At the HSE06+SOC level, In0.125Ga0.875As0.6875P0.3125/Al0.75Ga0.25As0.625P0.375 on GaAs(001) shows a conduction band step from In$_{0.125}$Ga$_{0.875}$As$_{0.6875}$P$_{0.3125}$ to Al$_{0.75}$Ga$_{0.25}$As$_{0.625}$P$_{0.375}$ of 0.0376 eV, a valence band step from Al$_{0.75}$Ga$_{0.25}$As$_{0.625}$P$_{0.375}$ to In$_{0.125}$Ga$_{0.875}$As$_{0.6875}$P$_{0.3125}$ of 0.433 eV, a calculated bandgap of In$_{0.125}$Ga$_{0.875}$As$_{0.6875}$P$_{0.3125}$ of 1.44 eV and a calculated bandgap of Al$_{0.75}$Ga$_{0.25}$As$_{0.625}$P$_{0.375}$ of 1.91 eV.
At the r2SCAN+rVV10 with HSE06 band edges level, TeO$_3$(10$\bar{1}$1)/Ca$_4$Sb$_2$O(001) shows a valence band step from Ca$_4$Sb$_2$O to TeO$_3$ of -3.10 eV and a conduction band step from Ca$_4$Sb$_2$O to TeO$_3$ of -1.32 eV.
According to HSE06+SOC, a Ga$_{0.5}$In$_{0.5}$As/Al$_{0.1875}$In$_{0.8125}$P heterostructure on a (001) In$_{0.375}$Ga$_{0.625}$As substrate has a conduction band step from Ga0.5In0.5As to Al0.1875In0.8125P of 0.510 eV, a valence band step from Al0.1875In0.8125P to Ga0.5In0.5As of 0.594 eV, a calculated bandgap of Ga0.5In0.5As of 0.708 eV and a calculated bandgap of Al0.1875In0.8125P of 1.81 eV.
At the r2SCAN+rVV10 with HSE06 band edges level, F-43m CuI(100) on I4/mcm SrS2(001), fit 2 shows a valence band step from SrS$_2$ to CuI of -0.0416 eV and a conduction band step from SrS$_2$ to CuI of 0.138 eV.
According to DFT (r2SCAN), Ru/a-ZrO$_2$ (remark: a learned potential made the glass; this method failed a lab check: effective work function on HfO₂) has an effective work function of 4.41 eV.
At the DFT (r2SCAN) level, low quartz (SiO$_2$) shows an atomic volume of 12.6 Å3/atom. Experiment gives SiO2 (P3221) a volume of 12.55 Å³/atom (diffraction).
At the r2SCAN+rVV10 with HSE06 band edges level, hexagonal GaN(11$\bar{2}$0)/BeSe(110) shows a valence band step from BeSe to GaN of -1.33 eV and a conduction band step from BeSe to GaN of -1.47 eV.
According to r2SCAN+rVV10, LiI(100)/Ba$_5$Ta$_4$O$_{15}$(0001) has a work of separation of 0.589 J m-2, a d$_{min}$ (film–substrate) of 1.88 angstrom and an interface dipole barrier of 1.44 eV.